compound, space group, case, theory, remark, result, experiment
In3SbTe2, Immm, at 2 GPa, optB88-vdW, -, atomic volume 29 Å3/atom, -
YSF (yttrium sulfofluoride), P6̄m2, -, r²SCAN, -, atomic volume 17 Å3/atom, YSF (P63/mmc): volume = 19.88 Å³/atom (diffraction)
YPt₂Al, R3̄m, -, PET-MAD-S 1.6 (machine-learned potential), -, "elastic constant C44 39.23 GPa; Poisson's ratio (Hill) 0.321; speed of sound (longitudinal, polycrystalline) 4.022 km s⁻¹; transverse sound velocity vt of the polycrystalline aggregate 2.064 km s⁻¹; Debye temperature (elastic) 257.7 K", -
Mg2OsRuO8, P2, -, optB86b-vdW, doubtful: it includes the strain energy of another functional's geometry, ΔEf -1.7 eV/atom, -
LuSc₃GaN₅, R3m, -, r²SCAN, -, lowest optical-branch frequency at the BZ center (negative for an imaginary mode) 80.47 1/cm, -
BaMgAg2V2O8, P-3, +0.75% uniaxial strain along [1-100], PET-OMAD-S (machine-learned potential), without LO-TO splitting, highest-frequency Γ mode without LO–TO splitting 857 1/cm, -
Cr₂MoVN₄, P3m1, biaxially strained by +0.8% in the (0001) plane, GGA-PBEsol, -, average DOS within approximately ±0.2 eV of the Fermi level 0.546 states/eV per atom; strain-induced change in total energy 2.453 meV/atom; mean in-plane stress (negative in compression) 5.769 GPa, -
LaPt₄Zn, Cmmm, -, GGA-PBEsol, -, ΔEf -0.8 eV/atom, -
CaGe₂Ir₂, I4/mmm, -, HSE, -, calculated band-gap energy 0.0 eV, -
SrAg5, P6/mmm, +3% biaxial strain in the (11-20) plane, HSE, without LO-TO splitting, highest-frequency Γ mode without LO–TO splitting 176 1/cm, -
L12 TaCo3, Pm-3m, +1.6% biaxial strain in the (111) plane, r²SCAN, without LO-TO splitting, highest-frequency Γ mode without LO–TO splitting 274 1/cm, -
Cd4Br5Cl3, Pm, -, HSE06+D3(BJ), -, arithmetic mean of the Voigt and Reuss shear moduli 10.86 GPa; Hill-averaged Young's modulus 28.15 GPa; frequency of the highest optical mode at Γ in the computed cell 221.9 1/cm; formation energy referenced to the R3̄m phases of CdBr₂ and CdCl₂ 3.554 meV/atom; Poisson's ratio (Hill) 0.297, -